With PBE, we obtain for a neutral silicon vacancy (V(Si)) in ordered Sn0.5Si0.5O2 (#4) (24-atom simulation cell) an average outward displacement of the defect's nearest neighbors of -0.225 Å and a maximum host-atom displacement of 0.768 Å. With PBEsol, we obtain for a 2D sheet of SnHfSe2Te2 a density of states N(E) averaged over approximately E_F ± 0.4 eV of 0.264 states/eV per atom. With PBEsol, we obtain for the (010) surface plane of CsI3 (cesium triiodide) (#62) (17.0 Å thick layer) a specific surface energy of 0.06 J/m^2. With WC, we obtain for the Si3C(11-20) surface (#160) (6.6 Å thick layer) a density of states N(E) averaged over approximately E_F ± 0.2 eV of 0.329 states/eV per atom. Calculations on the Pb2CGe(11-20) surface (#160) (4.9 Å thick layer) with PBEsol (remark: doubtful) yield a density of states N(E) averaged over approximately E_F ± 0.2 eV of 0.389 states/eV per atom. Calculations on ordered Ga0.5Al0.5Te (#156) with PBE+D3 yield a m_h* (harmonic average over directions) of 0.286 m_0. Calculations on NiCoHf3Si3 (#36) with optB88-vdW (remark: doubtful: it includes the strain energy of another functional's geometry) yield a ΔE_f of -0.79 eV per atom. With HSE03, we obtain for a neutral titanium vacancy (V(Ti)) (site 2 of 2) in TiSiO4 (titanium orthosilicate) (#3) (36-atom simulation cell) a theoretical E_LUMO − E_HOMO of 1.938 eV, a net μ_spin per cell of 4 μ_B and a max. atomic spin moment m_s of 0.750 μ_B. Calculations on the Al2CuRu(110) surface (#123) (4.3 Å thick layer) with LDA (remark: doubtful) yield a N(E_F) of 0.640 states/eV per atom. Calculations on the Ga2InN3(010) surface (#8) (15.0 Å thick layer) with HSE06@PBE yield an electron affinity (EA) of 4.36 eV. Calculations on In2O3 (Pbcn) with PBE yield a unit-cell edge length a of 8.068 Å, a lattice constant b of 5.575 Å, a c-axis length of 5.666 Å, a ρ of 7.236 g/cm³, a mean NN distance of 2.163 Å and a separation of the closest pair of atoms of 2.157 Å. When In2O3 (Pbcn) is measured, a = 7.929, b = 5.482, c = 5.59 Å (powder, on the paper's own axes). When In2O3 (bcc, Ia-3) is measured, the density is 7.18 g/cm³. Calculations on a neutral magnesium vacancy (V(Mg)) (6-fold site) in alpha-magnesium antimonide (Sb-rich case, periodic cell with 30 atoms) with PBE yield a formation energy E_f of 1.14 eV.